Simulation summary

Crystal	Symmetry	experiment	Method	Average volume per atom [A^3/atom]
BaH3Pt	No. 15	-	r²SCAN+rVV10	14.7
GaVO4	P21/c	-	r2SCAN	15.7
B5NbSc2	No. 63	-	r2SCAN	10.3
Cd3GeLi2S2Te4	No. 1	-	r2SCAN	28.4
α-molybdenum trioxide	No. 62	volume = 12.69 Å³/atom (diffraction)	r2SCAN	13.0
Ti2ReSi	Ama2	-	PBEsol	14.2
In2MoO8Ti	No. 3	-	r²SCANh	11.5
Al6Ca2Cu3Zn8	No. 166	-	PBEsol	15.6